crystal	symmetry	case	functional	remark	result	lab value
orthorhombic Ag3AsS4	Pmn2_1, #31	+2% biaxial strain in the (100) plane, other dimensions held	DFT-r2SCAN	-	electron effective mass 0.16 electron masses	-
CsHgAlCl6	P312	-	PET-OMat-S (machine-learned potential)	-	volume 33.4 Å³ per atom	-
L12 Pd3Sn	Pm-3m, #221	-3% biaxial strain in the (001) plane	DFT (LDA)	-	energy relative to the unstrained cell 23.13 meV/atom; mean in-plane stress, positive in tension -8.907 GPa	-
rhombohedral Bi2RuAlO6	R-3m, #166	on the lattice of Bi2RuFeO6	DFT-r2SCAN	-	magnetic moment 0.10 μB per atom	-
monoclinic ordered GaTe0.25Se0.75	Cm, #8	-	PBEsol+D3	-	hole mass (harmonic mean over directions) 0.318 m_e	-
orthorhombic FeSe2	-	-	r2SCAN+rVV10	-	theoretical smallest direct gap 1.316 eV	-
orthorhombic CH3Cl3Sn	Pnma, #62	-	r2SCAN+D3(BJ)	-	volume 19.5 Å³ per atom	volume 20.38 Å³/atom (293 K, diffraction)
ZrI2	P-3m1	-	DFT (LDA)	doubtful: it includes the strain energy of another functional's geometry	formation energy -1.45 eV per atom	ZrI2 (phase not stated): formation enthalpy -259 kJ/mol (298 K)
trigonal AuAgPd2In2	P3m1, #156	-	rSCAN	-	theoretical band gap 0.00 eV	-
RhCu6	Fmmm	-	DFT-PBEsol	-	density of states within about 0.2 eV of the Fermi level 0.514 states/eV per atom	-
monoclinic CdSnSTe	Pm, #6	-	DFT-PBEsol	-	density 6.301 g/cm³; mean distance to the nearest neighbour 2.707 Å	-
Ru3PtPdNi7	Fmmm	-	PET-OMat-S (machine-learned potential)	-	volume 12.4 Å³ per atom	-